Calculated properties

compound; space group; system; method; remark; result; lab value
hcp Cu; -; biaxially strained by +4.5% in the (0001) plane; hybrid DFT (HSE06); -; theoretical band gap Eg 0.00 eV; unstrained Cu (phase not stated): band gap = 0 eV (a metal, no gap)
AlMo5; Cmmm, orthorhombic; biaxially strained by -1.5% in the (010) plane; hybrid DFT (HSE06); -; volume per atom 15.0 Å³ per atom; -
V7Mo; I4/mmm, tetragonal; -; DFT (r2SCAN); -; "density 6.926 g/cm3; average nearest-neighbour interatomic distance 2.572 Å; lattice parameter a 4.254 Å; lattice constant c 11.99 Å; average distance from the V site to its first coordination shell 2.722 Å"; -
TiCu6Al6; Immm, orthorhombic; -; vdW-DF3-opt2; -; volume per atom 13.6 Å³ per atom; -
Pb2Ti4O9F2; C2/m; +1% biaxial strain in the (010) plane; optB88-vdW; -; direction-averaged hole mass mh (harmonic mean) 2.623 m0; -
GaAl2P3; P3m1; -; DFT (PBEsol); -; "lowest Γ-point phonon frequency excluding acoustic modes (imaginary reported as negative) 78.49 cm⁻¹; average ε∞ 9.062; mean long-wavelength refractive index 3.010; signed birefringence (nε − nω) -0.015"; -
InF3; R-3c; +0.75% biaxial strain in the (0001) plane; DFT (PBEsol); -; volume per atom 15.2 Å³ per atom; unstrained InF3 (R-3c): volume = 15.19 Å³/atom (diffraction)
CdPb4Se5; I4/mmm, tetragonal; using the CdSn4Se5 cell parameters; DFT (r2SCAN); -; "isotropic shear modulus μ (Hill approximation) 29.23 GPa; Young's modulus (Voigt–Reuss–Hill average) 76.39 GPa; C11 105.7 GPa; C12 69.66 GPa; C13 21.68 GPa"; -
V2Mn2FeAl; Cmcm, orthorhombic; -; DFT (PBEsol); -; net magnetization 0.42 Bohr magnetons per atom; -
MoFeIr2; Pmmm; -; DFT (PBEsol); not the ground state; volume per atom 13.7 Å³ per atom; -
Ti4IrRh3As4; P-43m; on the lattice of Hf4IrRh3As4; rSCAN; -; direction-averaged hole mass mh (harmonic mean) 0.482 m0; -
TaIrCo4; F-43m, cubic; biaxially strained by -1.5% in the (001) plane; PBEsol+DMFT; -; theoretical band gap Eg 0.00 eV; -